delafossite silver indium oxide, on the r2SCAN structure
functional: r2SCANh
calculated E_gap: 1.5 eV
measured: band gap = 2.1 eV (3-layer polytype, powder, diffuse reflectance)